Computed values

We ran rev-vdW-DF2 on cobalt diiodide (CoI2) (space group P-3m1, trigonal) and found that its E_form is -0.33 eV per atom. Measurements on it find a formation enthalpy of -88.7 kJ/mol (298 K).
When V2RhCoGe2 (space group Pmn2_1, orthorhombic) is calculated with DFT-r2SCAN, the E_form is -0.32 eV per atom.
When ordered W0.5Mo0.5 (space group Cmmm, orthorhombic) is calculated with DFT-PBE (remark: doubtful: it includes the strain energy of another functional's geometry), the E_form is 0.01 eV per atom.
We ran DFT (LDA) on TiSSe (space group P6_3mc, hexagonal) (remark: doubtful: it includes the strain energy of another functional's geometry) and found that its E_form is -1.30 eV per atom.
We ran DFT (LDA) on K5Ba2Sb3 (space group I4/mmm, tetragonal) and found that its E_form is -0.69 eV per atom.
We ran MACE-MPA-0 (machine-learned potential) on Pb2ZrTiO6 (space group I4/m) and found that its E_form is -2.50 eV per atom.
When Sn2Ge3Si7 (space group Cm) is calculated with DFT (LDA) (remark: doubtful: it includes the strain energy of another functional's geometry), the E_form is 0.09 eV per atom.
When HfTiO4 (space group Pmn21) is calculated with SevenNet-l3i5 (machine-learned potential), the E_form is -3.22 eV per atom. As measured, HfTiO4 (orthorhombic alpha-PbO2 type, disordered, Pbcn) has a formation enthalpy of -2034 kJ/mol, or -3.513 eV/atom (powder, 298 K, oxide-melt solution calorimetry with tabulated oxide enthalpies).
We ran PW91 on NiCo2Ge2 (space group P3m1, trigonal) (remark: doubtful: it includes the strain energy of another functional's geometry) and found that its E_form is -0.04 eV per atom.
We ran SevenNet-0 (machine-learned potential) on LiCuAgTeS3I (space group P1, triclinic) and found that its E_form is -0.37 eV per atom.
When Sn2SiC (space group R3m) is calculated with DFT-r2SCAN, the E_form is 0.56 eV per atom.
When ordered Hg0.5Zn0.5Se0.5Te0.5 (space group R3m, rhombohedral) is calculated with PET-MAD-S 1.6+D3(BJ) (machine-learned potential), the E_form is -0.40 eV per atom.
When In2Ga3AlAs6 (space group Cm, monoclinic) is calculated with PET-MAD-S 1.6 (machine-learned potential), the E_form is -0.43 eV per atom.
When ordered In0.5Al0.5As (space group P-3m1, trigonal) is calculated with PBEsol+D3(BJ) (remark: doubtful: it includes the strain energy of another functional's geometry), the E_form is -0.11 eV per atom.
When ordered ScTaAl1.5Ga0.5Si2 (space group C2, monoclinic) is calculated with PET-OMAD-S (machine-learned potential), the E_form is -0.36 eV per atom.
When Fe3Ni2 (space group C2/m, monoclinic) is calculated with DFT (LDA) (remark: doubtful: it includes the strain energy of another functional's geometry), the E_form is 0.04 eV per atom.